Calculated properties

| crystal | symmetry | system | theory | remark | result | observed |
|---|---|---|---|---|---|---|
| Mg₂CdZnS₄ | Cm, #8 | under 6 GPa pressure | CHGNet 0.3.0 (machine-learned potential) | - | volume 21.0 Å³/atom | - |
| Mg₂InSbO₆ | R3, #146 | -2% [0001] uniaxial strain | HSE06 hybrid DFT | - | onset of strong absorption (10 per μm) 5.242 eV; reflectance at 589 nm 8.405 %; refractive index at 589 nm 1.817; extinction coefficient at 589 nm 0.000; refractive index at 193 nm 2.063; extinction coefficient at 193 nm 0.315 | - |
| Lu₃Ru₂Al | P4/mmm, #123 | -2.4% (001) biaxial strain | r2SCAN meta-GGA | - | volume 19.1 Å³/atom | - |
| In₂Ga₂AlSb₅ | C222, #21 | - | PET-OMat-S+D3(BJ) (machine-learned potential) | - | shear modulus (Hill average) 22.90 GPa; Young's modulus (Hill average) 59.00 GPa; highest zone-centre vibration of the computed cell 313.1 cm⁻¹; energy relative to the I-4m2 order -0.902 meV/atom; Poisson's ratio (Hill average) 0.288; Vickers hardness (empirical estimate) 3.457 GPa | - |
| NiAu₆Al | P4/mmm, #123 | - | GGA-PBEsol | doubtful | density of states within about 0.4 eV of the Fermi level 0.496 states/eV per atom | - |
| NaTbO₂ | Imma, #74 | - | SevenNet-0 (machine-learned potential) | - | formation energy -2.73 eV/atom | - |
| Ca₂NiCd₃Ga₄ | P-4m2, #115 | - | rVV10 | doubtful | density of states within about 0.2 eV of the Fermi level 0.459 states/eV per atom | - |
| InSeO3H | P-1 | on the lattice of InSeO3F | HLE16 | - | calculated smallest direct gap 3.100 eV | - |
| Y₂Ru₃Cu | R-3m, #166 | +1.2% (0001) biaxial strain | GGA-PBEsol | - | volume 17.1 Å³/atom | - |
| Cs4RbKAs2 | P-62m | - | r2SCAN meta-GGA | - | volume 45.5 Å³/atom | - |
| YLiO2 | P63/mmc | - | r2SCAN meta-GGA | - | volume 15.0 Å³/atom | YLiO2 (P21/c): volume = 12.87 Å³/atom (diffraction) |
| Ta₅CoSi₂ | P-4m2, #115 | - | HSE06 hybrid DFT | without LO-TO splitting | highest zone-center phonon frequency 320 cm-1 | - |
| Zn₂CrS₄ | Ama2, #40 | - | HSE06 hybrid DFT | - | largest spin moment on one atom 2.555 μB | - |
| Rb2TeO2F4 | I4/m | - | HLE16 | - | mean electron effective mass 2.35 m_e | - |
| Pt₅PdZn₄ | P4/mmm, #123 | - | GGA-PBEsol | - | volume 14.1 Å³/atom | - |
| Ti₃Cu₄ | I4/mmm, #139 | +0.75% [110] uniaxial strain | GGA-PBEsol | - | mean transverse strain -0.175 % | - |
| IrCo₃CuAl₃ | P4mm, #99 | - | GGA-PBEsol | - | volume 12.1 Å³/atom | - |
| RuNiCu5Al | Pmm2 | at 8 GPa | r2SCAN meta-GGA | - | lattice constant a 4.110 Å; lattice constant b 5.090 Å; lattice constant c 4.386 Å; density 9.129 g/cm³; mean distance to the nearest neighbour 2.472 Å; shortest distance from Al to its first shell of neighbours 2.511 Å | - |
| UH₂O₄ | Cmce, #64 | +3% (100) biaxial strain | GGA-PBEsol | - | calculated band gap 1.93 eV | - |
| LiF₂H | R-3m, #166 | biaxially strained by +4.5% in the (11-20) plane, cell otherwise fixed | HSEsol | - | calculated band gap 9.95 eV | - |
| fcc argon | Fm-3m, #225 | - | rVV10 | - | mean electron effective mass 0.54 m_e | electron mass = 0.5 m_e (solid, from Wannier series of Xe impurity, impurity exciton spectra) |
| MoSi2-type Cr₂Al | - | +2% [100] uniaxial strain | DFT-LDA | - | density of states within about 0.2 eV of the Fermi level 0.877 states/eV per atom; mean Fermi velocity 2.662 10⁵ m/s | - |
| Cd₆Zn | R-3, #148 | - | HSE06 hybrid DFT | doubtful | density of states within about 0.2 eV of the Fermi level 0.290 states/eV per atom | - |
| Pt₄Cu₃ | I4/mmm, #139 | at the lattice parameters of Au₄Cu₃ | PET-MAD-S 1.6 (machine-learned potential) | doubtful: it relaxed to a cell whose proportions differ from the given one's by over 8% | shear modulus (Hill average) 44.48 GPa; Young's modulus (Hill average) 118.8 GPa; elastic constant C11 179.6 GPa; elastic constant C12 91.74 GPa; elastic constant C13 102.3 GPa; elastic constant C33 137.6 GPa | - |
| WCl₃Br | C2/m, #12 | - | HSE06+D3 | - | calculated band gap 1.24 eV | - |
| Ag₂ZnCl₄ | C2, #5 | - | SevenNet-0 (machine-learned potential) | - | volume 27.8 Å³/atom | - |
| Ca₂Al₃Ga₅ | Amm2, #38 | biaxially strained by +3% in the (010) plane, cell otherwise fixed | HSE06 hybrid DFT | - | density of states within about 0.2 eV of the Fermi level 0.197 states/eV per atom | - |
| ZnCd3Te4 | Pm-3m | - | HSE06 hybrid DFT | - | volume 27.1 Å³/atom | - |
| MgSn₂Bi₂ | R-3m, #166 | - | HSE06 hybrid DFT | - | lowest optical phonon at the zone centre (negative if imaginary) 47.13 cm⁻¹ | - |
| Cr₇Ga | I4/mmm, #139 | - | r2SCAN meta-GGA | doubtful | calculated band gap 0.00 eV | - |
| BaPd₂Al₅ | Immm, #71 | - | GGA-PBEsol | - | volume 19.4 Å³/atom | - |
| PdNi₇ | P-6m2, #187 | - | r2SCAN meta-GGA | - | density of states within about 0.2 eV of the Fermi level 1.442 states/eV per atom; spin polarisation near the Fermi level -79.65 %; largest spin moment on one atom 0.801 μB | - |